Simulation summary

Sn3O4 in P21/c, +1.5% biaxial strain in the (100) plane by rev-vdW-DF2 → volume 17 Å³ per atom
PtNiAl$_{2}$ in I$\bar{4}$m2 by DFT (LDA) → volume 13 Å³ per atom
GaSeS in Pmna by PET-MAD-S 1.6 (machine-learned potential) → volume 24 Å³ per atom
Nb6Ni7 in R-3m by r2SCAN+rVV10 → volume 14 Å³ per atom
C$_{2}$H$_{6}$N$_{10}$O$_{2}$ in P$\bar{1}$ by PBEsol+D3 → volume 8 Å³ per atom [observed: volume = 8.73 Å³/atom (153 K, diffraction)]
Hf3WSi2C6 in P3m1 by BEEF-vdW → volume 14 Å³ per atom
La$_{4}$IrO$_{7}$ in C2/m, pressure: 6 GPa by DFT (r2SCAN) → volume 15 Å³ per atom
ScNi2 in Fd-3m, -2% uniaxial strain along [001] by PET-OMAD-S (machine-learned potential) → volume 13 Å³ per atom [observed: unstrained ScNi2 (Fd-3m): volume = 13.84 Å³/atom (diffraction)]